Calculated properties

r2SCAN+U gives CeHfV2O6 (P1) a computed VBM–CBM gap of 0.70 eV. r2SCAN+rVV10 predicts that C12H8Cl3NO2S (P-1) has a computed VBM–CBM gap of 3.29 eV. r2SCAN+rVV10 gives C16H8O3 (P-1) a computed VBM–CBM gap of 2.12 eV. HSE predicts that SrMoO3 (P-1) has a computed VBM–CBM gap of 1.14 eV. HSE predicts that BiScO3 (R-3) has a computed VBM–CBM gap of 3.42 eV. In experiments on YInO3 (P63cm), the band gap is 3.8 eV (powder, diffuse reflectance edge). HSE gives orthorhombic YInO3 a computed VBM–CBM gap of 4.28 eV. HSE gives CeIn2PuSe4 (P2/m) a computed VBM–CBM gap of 1.50 eV. GW (G0W0@r2SCAN) predicts that Ba3P6O6N8 (P-3) has a computed VBM–CBM gap of 6.98 eV. HSE gives MgPuCl6 (C2/m) a computed VBM–CBM gap of 2.59 eV. HSE predicts that Rb3Ba2US6 (C2/m) has a computed VBM–CBM gap of 2.72 eV. HSE predicts that C10H8BrN (P21/c) has a computed VBM–CBM gap of 3.03 eV. r²SCAN predicts that Ag2Au3 (P-1) has a computed VBM–CBM gap of 0.00 eV.